DFT results

At the r²SCAN level, SrTa2V2O11 [Cm] shows a high-frequency dielectric constant ε∞ (r2SCAN) of 4.17.
At the r²SCAN level, Tl4(OH)Cl3 [R3] shows a high-frequency dielectric constant ε∞ (r2SCAN) of 4.53.
At the r²SCAN level, α-strontium monouranate shows a high-frequency dielectric constant ε∞ (r2SCAN) of 5.62.
According to r²SCAN, FKMoO3 [#11] has a high-frequency dielectric constant ε∞ (r2SCAN) of 2.94.
At the r²SCAN level, Ga3S4 [#58] shows a high-frequency dielectric constant ε∞ (r2SCAN) of 5.68.
At the r²SCAN level, AuLuO2 [#166] shows a high-frequency dielectric constant ε∞ (r2SCAN) of 5.45.
According to r²SCAN, CaLi2Na2P2 [#166] has a high-frequency dielectric constant ε∞ (r2SCAN) of 6.51.
At the r²SCAN level, ScAlCO [R-3m] shows a high-frequency dielectric constant ε∞ (r2SCAN) of 7.83.
At the r²SCAN level, ILuS [#59] shows a high-frequency dielectric constant ε∞ (r2SCAN) of 4.57.
At the r²SCAN level, CsLiMoO4 (lithium cesium molybdate) [#82] shows a high-frequency dielectric constant ε∞ (r2SCAN) of 2.58. When CsLiMoO4 (F-43m) is measured, the electronic permittivity is 2.47 (from refractive indices by prism coupling, on a single crystal).
At the r²SCAN level, PbS2Se2Sr3 [#139] shows a high-frequency dielectric constant ε∞ (r2SCAN) of 6.59.
According to r²SCAN, HBO2 [R3] has a high-frequency dielectric constant ε∞ (r2SCAN) of 2.63.